Computed values

Calculations on a (105)-oriented K6 O1 surface in I4/mmm with r²SCAN (remark: perhaps lowered by a distortion) yield an E_surf of 0.14 J m⁻².
Calculations on SrCdO2 in Pnma with Boltzmann transport at a constant relaxation time (r2SCAN's bands fitted to HSE06's, with spin-orbit coupling) yield an n-type PF_max (600 K, τ = 10 fs) of 6.2 μW/(cm K²), an n-type PF_max (best axis, 600 K, τ = 10 fs) of 6.6 μW/(cm K²), a p-type PF_max (600 K, τ = 10 fs) of 44.0 μW/(cm K²), a p-type PF_max (best axis, 600 K, τ = 10 fs) of 117.8 μW/(cm K²), a hole transport effective mass at 600 K and a carrier density of 10²¹ cm⁻³ of 1.57 m0 and a Seebeck coefficient at 600 K and a hole concentration of 10²¹ cm⁻³ in the constant relaxation time approximation of 156 uV/K.
Calculations on Be2 Li5 Si2 in P-3m1 (spin-orbit: if heavy) with phonons alone in r2SCAN, at 300 K yield a phonon-limited electrical resistivity at room temperature (r2SCAN, including any spin-orbit correction) of 26.93 uOhm cm and an electronic mean free path ℓ at room temperature from r²SCAN, with any spin–orbit coupling correction included of 12.2 nm.
Calculations on Be2 Ge3 O8 in Pmn21 with r²SCAN yield a density of 5.28 g/cm3, an energy above the convex hull of competing phases of 27 meV/atom and an energy of cohesion of 5.38 eV/atom.
With r²SCAN, we obtain for C1 Hf1 Mg2 N4 in P-3m1 a static relative permittivity of 26.4.
Calculations on Cd2 Mg2 Se1 Te3 in C2 with r2SCAN's bands fitted to HSE06's (with spin-orbit coupling) yield a band gap used in the calculation (HSE06 with spin-orbit coupling) of 2.10 eV.
Calculations on Cu7 O8 in Immm with r²SCAN yield a maximum local moment m_max of 0.72 Bohr magnetons, a saturation magnetization of 0.08 T, a magnitude of the spin polarization at the Fermi level of 14 % and a ferromagnetic stabilization energy relative to the lowest competing magnetic order of -25 meV per magnetic atom.
Calculations on Cu2 Pd4 S1 in P4/mmm with r2SCAN, from the optical spectrum yield an intraband plasma energy ħω_p of 3.84 eV.
With PBEsol, we obtain for C1 Ir2 Ti3 Zn1 in Fd-3m a shear modulus of 95 GPa and an E-modulus of 251 GPa.
With r2SCAN+rVV10, we obtain for Cd1 In1 Sb1 Te2 Zn1 in Cm a formation enthalpy of -0.38 eV/atom.
With r2SCAN0, we obtain for Hf3 K2 O8 in P21/m a static relative permittivity of 8.1.
Calculations on Hg9 Rh4 Sm11 in Cmmm with r²SCAN yield an average interband ε_2 from 800 to 2500 nm of 40.7, a mean absorption cross section per unit volume of a small sphere in water at wavelengths from 700 to 1350 nm of 6.4 μm² per μm³ and a mean absorption cross section per unit volume of a small sphere in water at wavelengths from 400 to 700 nm of 17.8 μm² per μm³.
With Boltzmann equation in r2SCAN+U, with Rb's mass set to 39.1, we obtain for Co1 Mn2 O6 Rb1 in P-31m (temperature: 300, mass of: Rb, mass: 39.1) a ratio of κ_ph in the most conductive direction to that in the least conductive at room temperature with one element assigned a different mass (BTE, r2SCAN with Hubbard U) of 16.43, an average phonon linewidth-to-frequency ratio at room temperature from the r2SCAN+U Boltzmann transport equation with the mass of one element modified of 0.70 %, an interband tunnelling share of the lattice thermal conductivity at room temperature (Boltzmann equation, r²SCAN+U, modified mass for one element) of 1.00 %, a four-phonon scattering fraction for heat-carrying phonons at room temperature (BTE, r2SCAN+U, one element's mass changed) of 10.0 % and a phonon MFP at 50% κ_L accumulation at room temperature from the r2SCAN+U BTE with the atomic mass of one element modified of 33.8 nm.
With r²SCAN, we obtain for the (211) surface of SrAcGaTiO6 in F-43m an E_surf of 1.41 J m⁻².
As measured, NbN0.75 (alloy, tetragonal, I4/mmm) has a density of 8.32 g/cm³ (300 K, 42.9 at.% N). With r²SCAN, we obtain for gamma-Nb4N3 a density of 8.25 g/cm3, an energy above the convex hull of competing phases of 80 meV/atom, an energy of cohesion of 6.86 eV/atom and a density of states at the Fermi level of 0.35 per eV per atom.
Calculations on O9 Ta2 Ti2 in Cmcm with r²SCAN yield a formation enthalpy of -3.16 eV/atom.
As measured, SiC (phase not stated) has a mean surface energy of 2.8 J/m² (ceramic). With r²SCAN, we obtain for the (20-21) surface of 4H-SiC in P63mc (remark: may be polar) an E_surf of 3.45 J m⁻².
When Ge1 I3 Rb1 (Pm-3m) is measured, the volume is 43.07 Å³/atom (diffraction). Calculations on Ge1 I3 Rb1 in R3m with r2SCAN+rVV10 yield a V/N of 67.5 A^3/atom.
Calculations on Ge1 Ru1 S4 Sn2 in Cmc21 with r²SCAN yield a density of 4.72 g/cm3, an energy above the convex hull of competing phases of 38 meV/atom and an energy of cohesion of 4.04 eV/atom.
In experiments on O7 Ti4 (P-1), the volume is 10.59 Å³/atom (diffraction). With r2SCAN+U, we obtain for O7 Ti4 in P1 a V/N of 10.8 A^3/atom.
Calculations on the (10-10) surface of ZrPt3 in P63/mmc with r2SCAN+rVV10 yield a vacuum work function of 5.29 eV.
Calculations on Cd3 Mn1 O4 in I4/mmm with r2SCAN+U yield a shear modulus of 55 GPa and an E-modulus of 148 GPa.
With a thermal average over PBEsol's bands (fitted to HSE06's, with spin-orbit coupling), we obtain for 3R-MoSe2 in R3m (carriers: electrons) a m*_cond (electrons, HSE06 bands) of 0.629 m0.
Calculations on Ge1 La2 O8 Si1 Tl2 in P21 with r²SCAN yield a density of 7.29 g/cm3, an energy above the convex hull of competing phases of 14 meV/atom and an energy of cohesion of 5.71 eV/atom.